Simulation summary

At the r2SCAN+rVV10 level, Co3PtGeSi3 (space group R3) shows a mean atomic volume of 11.7 Å³/atom. At the PBEsol level, In2MnZnF6 (space group Fm-3m) (-2% (110) biaxial strain) shows a mean atomic volume of 14.1 Å³/atom. When InP (F-43m) is measured, the volume is 25.41 Å³/atom (diffraction). At the PBEsol level, indium monophosphide shows a mean atomic volume of 25.4 Å³/atom. According to HSE06, ordered SnS0.25Se0.75 (space group R-3m) (-2.4% uniaxial strain parallel to [1-100]) has a mean atomic volume of 26.2 Å³/atom. Experimentally, unstrained NiSi2 (Fm-3m) has a volume of 13.17 Å³/atom (diffraction). According to GFN1-xTB (tight binding), NiSi2 (space group Fm-3m) (+0.75% biaxial strain in the (110) plane) has a mean atomic volume of 15.0 Å³/atom. According to LDA, ordered Mg0.4Cd0.6S (space group Imm2) (-1% (100) biaxial strain) has a mean atomic volume of 23.1 Å³/atom. Experimentally, Ba2SnO4 (I4/mmm) has a volume of 16.17 Å³/atom (diffraction). According to MACE-MPA-0 (machine-learned potential), dibarium stannate (space group P2_1/m) has a mean atomic volume of 21.0 Å³/atom. In experiments on NiP (Pbca), the volume is 12.72 Å³/atom (diffraction). At the r2SCAN level, NiP (space group Cmcm) shows a mean atomic volume of 12.1 Å³/atom. At the PBEsol level, FrKCl2 (space group R-3m) shows a mean atomic volume of 36.6 Å³/atom. At the PBEsol+U level, Zn2GeSiP4 (space group I-4) shows a mean atomic volume of 19.1 Å³/atom. At the MS1 level, Sc2InYN4 (space group R-3m) shows a mean atomic volume of 12.6 Å³/atom. At the PBEsol level, Ba2MgInAu4Zn4 (space group C2/m) shows a mean atomic volume of 22.1 Å³/atom.